At the HSE06@PBE level, hexagonal Ga2TeSe in #187 (at p = 4 GPa) (remark: doubtful: the step to a band edge, which was taken from another method's bands, may not hold here) shows a computed band gap of 0.79 eV. In experiments on GaTe0.5Se0.5 (alloy, monoclinic, C2/m), the band gap is 1.8 eV (nanostructure, photoluminescence). According to DFT-r2SCAN, monoclinic Sn2Ge2SeTe3 in #8 (uniaxial [001] strain of -0.8%) (remark: doubtful) has a hole effective mass (harmonic mean over directions) of 0.124 m0. According to DFT-PBE, tetragonal AgBiCrMoO8 in #82 (-1% (110) biaxial strain) has a strain energy of 0.790 meV/atom and an average in-plane stress (tensile positive) of -1.016 GPa. According to DFT-PBEsol, AlTaO4 in P-4m2 (at 3 GPa) has a mean atomic volume of 9.6 Å³ per atom. In the lab, AlTaO4 (C2/m) at ambient pressure shows a volume of 11.73 Å³/atom (diffraction). According to MACE-MPA-0 (machine-learned potential), ZnTe (zinc telluride) has a mean atomic volume of 29.9 Å³ per atom. As measured, ZnTe (F-43m) has a volume of 28.22 Å³/atom (diffraction). According to PET-OMat-S (machine-learned potential), monoclinic Cd3PbS2Se2 in #6 (remark: without LO-TO splitting) has a highest Γ-point phonon frequency of 263 cm-1. At the r²SCAN+rVV10 level, orthorhombic AlB7P8 in #44 (at p = 1.5 GPa) shows a D(E) averaged from about 0.4 eV below to about 0.4 eV above E_F of 0.052 states/eV per atom. According to DFT-r2SCAN, cubic MnS2 (manganese disulphide) in #205 (same cell size and shape as MnSe2) has a D(E) averaged from about 0.4 eV below to about 0.4 eV above E_F of 0.351 states/eV per atom, a spin polarization ratio near the Fermi energy of 62.36 % and a maximum spin magnetic moment on a single atom of 3.542 μB. Measurements on unstrained MnS2 (pyrite, Pa-3) find an ordered moment of 5 μB (for Mn). According to SCAN, hexagonal Ni2Sn in #194 has a D(E) averaged from about 0.2 eV below to about 0.2 eV above E_F of 0.600 states/eV per atom. According to PBE0@PBE, zircon-type ZrSiO4 (uniaxial [110] strain of -3%) has a computed band gap of 7.49 eV. As measured, unstrained ZrSiO4 (I41/amd) has a band gap of 7.1 eV (estimate from synchrotron-excited luminescence spectra). According to DFT-HSE06, rock-salt chromium(III) nitride (remark: not the ground state) has a net magnetization of 1.50 Bohr magnetons per atom. According to PW91, rhombohedral Co4GeSi3 in #146 has a computed band gap of 0.00 eV. According to DFT (LDA), tetragonal Ba2GaFeO4F2 in #139 has a computed band gap of 0.00 eV. According to DFT (LDA), tetragonal ZrTiO4 (zirconium titanate) in #119 ((001) biaxial strain, ε_∥ = +2%, ε_⊥ = 0) has an average electron effective mass of 0.72 m0. At the DFT-r2SCAN level, monoclinic GaNbO4 (gallium orthoniobate) in #14 (same cell size and shape as AlNbO4) shows an average distance from each atom to its closest neighbor of 1.946 angstrom and an average distance from the Ga site to its 6 nearest neighbors of 1.965 angstrom. At the PET-OMAD-S (machine-learned potential) level, cubic barium zirconium oxide in #221 (same cell size and shape as SrZrO3) shows a lowest zone-centre optic mode frequency (negative when imaginary) of 108.2 cm-1.